formula  symmetry  case  experiment  functional  result
Li₃As  P6₃/mmc, hexagonal  -  -  DFT (PBE)  stiffness matrix element C33 83.46 GPa; stiffness matrix element C44 23.60 GPa; Voigt-Reuss-Hill Poisson ratio ν_VRH 0.150; polycrystalline longitudinal sound velocity 5.670 km/s; transverse elastic wave velocity in the polycrystal 3.638 km/s; Θ_D (elastic) 468.9 K
wurtzite GaN  P63mc  -  C33 = 398 GPa (wurtzite, single crystal, bulk), C44 = 105 GPa (wurtzite), Poisson's ratio = 0.183 (298 K), Knoop hardness = 10.8 GPa (wurtzite, 300 K), longitudinal speed of sound = 8 km/s (wurtzite), transverse speed of sound = 4.444 km/s (single crystal, average of measured single-crystal elastic constants)  DFT (PBEsol)  stiffness matrix element C33 380.8 GPa; stiffness matrix element C44 91.19 GPa; Voigt-Reuss-Hill Poisson ratio ν_VRH 0.266; empirical-model Hv 16.15 GPa; polycrystalline longitudinal sound velocity 7.404 km/s; transverse elastic wave velocity in the polycrystal 4.183 km/s
wurtzite CdTe  -  optimized starting from the Cmc2_1 phase  CdTe (zincblende, F-43m): Poisson's ratio = 0.41, longitudinal speed of sound = 3.4 km/s (300 K), transverse speed of sound = 1.7 km/s (300 K)  PBEsol+D3(BJ)  stiffness matrix element C33 73.75 GPa; stiffness matrix element C44 9.96 GPa; relative energy vs. the wurtzite polymorph 0.00 meV atom⁻¹; Voigt-Reuss-Hill Poisson ratio ν_VRH 0.385; polycrystalline longitudinal sound velocity 3.214 km/s; transverse elastic wave velocity in the polycrystal 1.391 km/s
ScPO₄  I4̄, tetragonal  -  -  PBE+D3(BJ)-ATM  stiffness matrix element C33 29.08 GPa; stiffness matrix element C44 1.71 GPa; Voigt-Reuss-Hill Poisson ratio ν_VRH 0.200; polycrystalline longitudinal sound velocity 2.856 km/s; transverse elastic wave velocity in the polycrystal 1.748 km/s; Θ_D (elastic) 210.7 K
2H-WS₂  -  -  -  rev-vdW-DF2  stiffness matrix element C33 52.10 GPa; stiffness matrix element C44 17.42 GPa; Voigt-Reuss-Hill Poisson ratio ν_VRH 0.206
MoWTe₄  P6̄m2, hexagonal  -  -  rev-vdW-DF2  stiffness matrix element C33 46.76 GPa; stiffness matrix element C44 20.83 GPa; Voigt-Reuss-Hill Poisson ratio ν_VRH 0.185
Sn₂PbC₃  P3m1, trigonal  -  -  DFT (PBE)  stiffness matrix element C33 238.8 GPa; stiffness matrix element C44 67.37 GPa; Voigt-Reuss-Hill Poisson ratio ν_VRH 0.201; polycrystalline longitudinal sound velocity 5.226 km/s; transverse elastic wave velocity in the polycrystal 3.196 km/s; Θ_D (elastic) 403.5 K
rutile SnO2  P42/mnm  -  C33 = 449.6 GPa (single crystal), C44 = 103.7 GPa (single crystal), Poisson's ratio = 0.29 (298 K)  DFT (PBE)  stiffness matrix element C33 340.6 GPa; stiffness matrix element C44 81.47 GPa; Voigt-Reuss-Hill Poisson ratio ν_VRH 0.283